According to GGA-PBE, rhombohedral Mo6Cr7 (R-3m, #166) has a bulk modulus B0 of 255 GPa.
According to PET-OMAD-S+D3(BJ) (machine-learned potential), WZ InP (remark: without LO-TO splitting) has a highest-frequency Γ mode without LO–TO splitting of 337 cm-1. Measurements on InP (zinc blende (B3), F-43m) find a highest zone-centre phonon of 306.9 cm⁻¹ (confocal micro-Raman).
At the GGA-PBEsol level, hexagonal CuAl3 (P63/mmc, #194) (fixed IrAl3 cell) shows a density of states within about 0.2 eV of the Fermi energy of 0.427 states/eV per atom.
According to GGA-PBEsol, orthorhombic MgNb2O6 (Pbcn, #60) (remark: doubtful) has an electron effective mass m* of 5.88 m0.
At the PET-MAD-S 1.6 (machine-learned potential) level, SnSi2 (P3m1) shows an atomic volume of 24.8 Å^3/atom.
At the MACE-MPA-0 (machine-learned potential) level, tetragonal AgTiCo6C2 (P4/mmm, #123) shows a bulk modulus B0 of 200 GPa.
At the GFN1-xTB (tight binding) level, rhombohedral MgTi4O8 (R-3m, #166) (+1.5% biaxial (0001) strain at constant perpendicular cell length) shows a density of states within about 0.4 eV of the Fermi energy of 0.652 states/eV per atom, a strain-induced change in total energy of 3.680 meV atom⁻¹ and an avg. in-plane stress (+ = tension) of 3.733 GPa.
According to GGA-PBEsol, orthorhombic Ca2InSb (Amm2, #38) has a calculated bandgap of 0.00 eV.
According to MACE-MPA-0 (machine-learned potential), rhombohedral CoAsO3 (R3c, #161) (+3% biaxial (0001) strain at constant perpendicular cell length) (remark: doubtful: it relaxed to a cell whose proportions differ from the given one's by over 8%) has a strain-induced change in total energy of 14.59 meV atom⁻¹ and an avg. in-plane stress (+ = tension) of 5.510 GPa.
According to EAM (force field), Fe2CoAg (Pmmm) has a bulk modulus B0 of 125 GPa.
At the r²SCAN level, tetragonal Ca2TiSnO6 (P4/mmm, #123) (remark: doubtful: it includes the strain energy of another functional's geometry) shows a ΔEf of -2.89 eV atom⁻¹.
At the r²SCAN+rVV10 level, trigonal TlGaSSe (P3m1, #156) (remark: doubtful: it includes the strain energy of another functional's geometry) shows a ΔEf of -0.44 eV atom⁻¹.
According to GGA-PBEsol, monoclinic IrRh2Co3 (Cm, #8) has a shortest center-to-vertex distance in the Ir coordination polyhedron of 2.512 Å and a d_max from Ir to its first coordination shell of 2.651 Å.
At the GGA-PBE level, Sc3InN4 (C2/c) shows a calculated bandgap of 1.02 eV.
At the GGA-PBE level, MgZn2HgSe4 (Pmm2) (-1% biaxial strain in the (001) plane) shows a lowest ω_opt(Γ) (< 0 if imaginary) of 28.68 cm-1.
According to MACE-MPA-0 (machine-learned potential), rhombohedral Li7TaO6 (R3, #146) (biaxial ε∥ = +0.5%, (0001) plane) has a strain-induced change in total energy of 0.264 meV atom⁻¹ and an avg. in-plane stress (+ = tension) of 0.875 GPa.